YLuNi2Sb2 (space group P-4m2), 2 + 2 superlattice by DFT (r2SCAN) -> mean lattice thermal conductivity at 300 K 6.089 W/(m K), lattice thermal conductivity across the c axis at 300 K 6.654 W/(m K), lattice thermal conductivity along the c axis at 300 K 4.958 W/(m K), mean lattice thermal conductivity at 300 K with a single isotope of each element 6.185 W/(m K)
alpha-CaF2, uniaxial strain ε = +1.5% along [110] by PET-OMat-S (machine-learned potential) -> mean lattice thermal conductivity at 300 K 6.539 W/(m K), mean lattice thermal conductivity at 300 K with a single isotope of each element 6.560 W/(m K) [experimental value: unstrained CaF2 (cubic, Fm-3m): thermal conductivity = 9.71 W/(m K) (single crystal, 309 K)]
Cd3SeTe2 (space group P3m1) by PET-OMat-S (machine-learned potential) -> mean lattice thermal conductivity at 300 K 4.062 W/(m K), lattice thermal conductivity across the c axis at 300 K 4.027 W/(m K), lattice thermal conductivity along the c axis at 300 K 4.131 W/(m K), mean lattice thermal conductivity at 300 K with a single isotope of each element 4.117 W/(m K)
double perovskite Ba2ScNbO6 (space group Fm-3m) by PET-OMat-S (machine-learned potential) -> mean lattice thermal conductivity at 300 K 5.248 W/(m K), mean lattice thermal conductivity at 300 K with a single isotope of each element 5.261 W/(m K)
BaNaSb (space group P4/nmm) by DFT (r2SCAN) -> mean lattice thermal conductivity at 300 K 2.445 W/(m K), lattice thermal conductivity across the c axis at 300 K 2.725 W/(m K), lattice thermal conductivity along the c axis at 300 K 1.885 W/(m K), mean lattice thermal conductivity at 300 K with a single isotope of each element 2.457 W/(m K)
GaN, [0001]–[1-100] shear strain: +3% by PET-OMAD-S (machine-learned potential) -> mean lattice thermal conductivity at 300 K 202.8 W/(m K), lattice thermal conductivity across the c axis at 300 K 203.7 W/(m K), lattice thermal conductivity along the c axis at 300 K 201.1 W/(m K), mean lattice thermal conductivity at 300 K with a single isotope of each element 266.4 W/(m K) [experimental value: GaN (P63mc): thermal conductivity = 2 W/(cm K) (single crystal, 1e+18 carriers per cm³, in the basal plane, 298 K, n-type, laser flash); unstrained GaN (P63mc): thermal conductivity = 200 W/(m K) (along c); unstrained GaN (wurtzite, P63mc): thermal conductivity = 2.2 W/(cm K) (300 K)]
Mg2CaSb2 (space group P-3m1), under biaxial strain of +3% in the (0001) plane by PET-OMat-S (machine-learned potential) -> mean lattice thermal conductivity at 300 K 3.082 W/(m K), lattice thermal conductivity across the c axis at 300 K 3.194 W/(m K), lattice thermal conductivity along the c axis at 300 K 2.859 W/(m K), mean lattice thermal conductivity at 300 K with a single isotope of each element 3.108 W/(m K) [experimental value: unstrained Mg2CaSb2 (P-3m1): thermal conductivity = 4.55 W/(m K) (polycrystal, 295 K, laser flash)]
Al2PSb (space group Pmc2_1), under biaxial strain of +1% in the (001) plane by PET-OMat-S+D3(BJ) (machine-learned potential) -> mean lattice thermal conductivity at 300 K 24.63 W/(m K), mean lattice thermal conductivity at 300 K with a single isotope of each element 24.96 W/(m K)
Al5PSb4 (space group R3m), pressure: 4.5 GPa by PET-OMAD-S+D3(BJ) (machine-learned potential) -> mean lattice thermal conductivity at 300 K 9.700 W/(m K), lattice thermal conductivity across the c axis at 300 K 11.29 W/(m K), mean lattice thermal conductivity at 300 K with a single isotope of each element 9.778 W/(m K)
SnGeSi4 (space group I-4m2), +3.6% shear strain between [110] and [001] by DFT (PBEsol) (remark: doubtful: two programs disagree under PBEsol) -> mean lattice thermal conductivity at 300 K 31.59 W/(m K), lattice thermal conductivity along the c axis at 300 K 22.32 W/(m K), mean lattice thermal conductivity at 300 K with a single isotope of each element 35.20 W/(m K)
kesterite SnZnCu2Se4 by PET-MAD-S 1.6 (machine-learned potential) -> mean lattice thermal conductivity at 300 K 5.508 W/(m K), lattice thermal conductivity across the c axis at 300 K 5.443 W/(m K), lattice thermal conductivity along the c axis at 300 K 5.638 W/(m K), mean lattice thermal conductivity at 300 K with a single isotope of each element 5.561 W/(m K) [experimental value: thermal conductivity = 3.2 W/(m K)]
Al2Sr3O6 (space group I4/mmm), under biaxial strain of +0.8% in the (001) plane by PET-OMAD-S+D3(BJ) (machine-learned potential) -> mean lattice thermal conductivity at 300 K 8.379 W/(m K), lattice thermal conductivity across the c axis at 300 K 9.539 W/(m K), lattice thermal conductivity along the c axis at 300 K 6.060 W/(m K), mean lattice thermal conductivity at 300 K with a single isotope of each element 8.405 W/(m K)